{"formula": "Ba3Sr5Si16", "sg": "Pm", "xc": "r2SCAN", "cell volume per atom [Å³ per atom]": 27.6}
{"formula": "Mg2HgZnTe4", "sg": "Pmm2, No. 25", "xc": "PBEsol", "cell volume per atom [Å³ per atom]": 32.2}
{"formula": "Li3PO4", "sg": "P-43m", "xc": "LDA", "cell volume per atom [Å³ per atom]": 14.5, "observed": "Li3PO4 (Pnma): volume 9.93 Å³/atom (diffraction)"}
{"formula": "La6Cd3In", "sg": "Pmm2, No. 25", "xc": "PBEsol", "enthalpy of formation [eV per atom]": -0.25}
{"formula": "pyrochlore Lu2V2O7", "sg": "Fd-3m", "xc": "r2SCAN+D3(BJ)", "density of states within about 0.4 eV of the Fermi energy [states/eV per atom]": 0.222, "spin polarization around the Fermi energy [%]": 99.98, "max. atomic spin moment ms [Bohr magnetons]": 0.886, "observed": "ordered moment 0.97 μB (powder, for V, 5 K, SQUID saturation moment per V)"}
{"formula": "CsVAs2", "sg": "Fd-3m", "xc": "OFR2", "enthalpy of formation [eV per atom]": -0.32}
{"formula": "ScTiZr6Cu4", "sg": "I4mm, No. 107", "case": "under biaxial strain of +1.2% in the (001) plane", "xc": "HSE06", "density of states within about 0.4 eV of the Fermi energy [states/eV per atom]": 0.481, "ΔE vs. the undeformed cell [meV/atom]": 2.562, "⟨σ∥⟩ (tension positive) [GPa]": 1.769}
{"formula": "MgCdAt4", "sg": "I41/a", "xc": "rMGGAC", "computed band gap Eg [eV]": 2.86}
{"formula": "Hf2InS", "sg": "R3m, No. 160", "xc": "PET-MAD-S 1.6 (machine-learned potential)", "bulk modulus B [GPa]": 122}
{"formula": "Hf2N2S", "sg": "P-3m1, No. 164", "xc": "HSE06", "computed lowest direct bandgap [eV]": 3.027}
{"formula": "Si2SnGe", "sg": "Fmm2", "xc": "GFN1-xTB (tight binding)", "cell volume per atom [Å³ per atom]": 25.9}
{"formula": "La2Ni2O3N", "sg": "Fmmm, No. 69", "xc": "r2SCAN+rVV10", "net spin moment [μ_B/atom]": 0.17}
{"formula": "LiBiH6", "sg": "P312, No. 149", "xc": "r2SCAN", "minimum optical phonon frequency ω_min at the Γ point (imaginary modes negative) [cm^-1]": 211.0}
{"formula": "Hf3TeSe8", "sg": "R-3m, No. 166", "xc": "HSE06", "computed lowest direct bandgap [eV]": 1.659, "directional harmonic mean hole mass ⟨1/mh*⟩⁻¹ [mₑ]": 0.457}
{"formula": "MgPb4S5", "sg": "Immm, No. 71", "xc": "PET-MAD-S 1.6 (machine-learned potential)", "cell volume per atom [Å³ per atom]": 25.1}
{"formula": "B11 TiAu", "sg": "P4/nmm", "xc": "PBEsol+DMFT", "largest lasting magnetic moment of any d shell in the paramagnetic regime [Bohr magnetons]": 0.115, "largest unscreened (instantaneous) d-shell local moment [Bohr magnetons]": 1.659, "quasiparticle mass enhancement": 1.155}